Q: What does GGA-PBE give for SnCo2Nd6 (#71)?
A: The a-axis length is 9.625 Å, the unit-cell parameter b is 10.09 Å and the cell length c is 10.34 Å.

Task: estimate the GGA-PBE result for a two-dimensional crystal of SnSTe (remark: doubtful).
Answer: electron work function 5.01 eV

Task: estimate the GGA-PBEsol result for wurtzite indium monoantimonide.
Answer: density ρ 5.673 g cm⁻³, mean nearest-neighbour distance 2.821 Å, a-axis length 4.598 Å, cell length c 7.566 Å and mean Sb-site bond distance (CN = 4) 2.823 Å
In the lab, InSb (P63mc) shows a = 4.571, c = 7.522 Å (nanostructure, X-ray diffraction). In the lab, InSb (sphalerite, F-43m) shows a density of 5.82 g/cm³.

Task: estimate the r²SCAN result for TiHf4N5 (#139) (+0.5% biaxial strain in the (001) plane).
Answer: a-axis length 3.171 Å, cell length c 22.39 Å, density ρ 12.27 g cm⁻³, mean nearest-neighbour distance 2.203 Å, shortest N–neighbor distance in the first coordination shell 2.139 Å and maximum first-shell bond length around nitrogen 2.293 Å

Q: What does PET-OMAD-S (machine-learned potential) give for Cu2AgPt (#166) (-0.8% uniaxial strain along [0001])?
A: The energy relative to the unstrained structure is 0.555 meV per atom and the uniaxial stress (tension positive) is -1.589 GPa.

Q: What does mBJ give for AgNaH2S2 (#49) (remark: doubtful)?
A: The direction-averaged hole mass m_h (harmonic mean) is 2.442 mₑ.

Q: What does HSE06@PBE give for villiaumite (sodium fluoride)?
A: The calculated direct band gap is 8.941 eV.
In the lab, it shows a band gap of 11.6 eV (NaCl structure).

Q: What does GGA-PBEsol give for hexagonal titanium diboride (remark: without LO-TO splitting)?
A: The highest optical phonon frequency at Γ is 902 cm⁻¹.

Task: estimate the GGA-PBE result for BaPbSn2O6 (P4/mmm) (at 15 GPa).
Answer: calculated E_gap 2.18 eV

Q: What does CHGNet 0.3.0 (machine-learned potential) give for rock-salt titanium(IV) carbide (#225)?
A: The polycrystalline longitudinal sound velocity is 9.181 km/s, the isotropic aggregate V_S is 4.586 km/s and the Debye temperature (elastic) is 706.9 K.
In experiments on it, the longitudinal speed of sound is 10.03 km/s (298 K), the transverse speed of sound is 6.1 km/s (ceramic, 96% dense, pulse-echo ultrasonic) and the Debye temperature is 923 K.

Task: estimate the GGA-PBEsol result for WHf3C4 (#221) (on the lattice of Nb3WC4).
Answer: mean nearest-neighbour distance 2.209 Å and mean Hf-site bond distance (CN = 6) 2.209 Å

Q: What does HSE give for GeHf2O6 (#21)?
A: The calculated E_gap is 5.96 eV.